Calculated properties

Pb2In2O5 (Ima2) | SevenNet-0+D3(BJ) (machine-learned potential) | lowest Γ-point phonon frequency excluding acoustic modes (imaginary reported as negative): 47.47 cm^-1
zincblende GaAs (F-43m, #216) | PBEsol | mean atomic volume: 23.0 Å³/atom [measured: volume = 22.59 Å³/atom (diffraction)]
Hf3Ti2N5 (I4/mmm, #139) | PBEsol | N(E) within ~0.2 eV of EF: 0.376 states/eV per atom
AlBN2 (P3m1, #156) | PBE | static k value: 10.7
C3Si (P-4m2, #115), -1% (001) biaxial strain | GFN1-xTB (tight binding) | energy relative to the unstrained structure: 2.826 meV per atom | mean in-plane stress σ∥ (positive = tensile): -5.590 GPa
CuZnAlP2 (Pmmm, #47) | PBE+D3(BJ) | ΔEf: 0.15 eV/atom
SnPbGe2 (Pmm2, #25), -2.4% (100) biaxial strain | r2SCAN | mean atomic volume: 29.5 Å³/atom
theophrastite (H2NiO2) | rVV10 | second-order elastic constant C44: 33.74 GPa | maximum site-projected spin moment: 1.612 μ_B | isotropic Poisson ratio (VRH): 0.250 [measured: ordered moment = 2 μB (beta, brucite type, powder, for Ni, neutron diffraction)]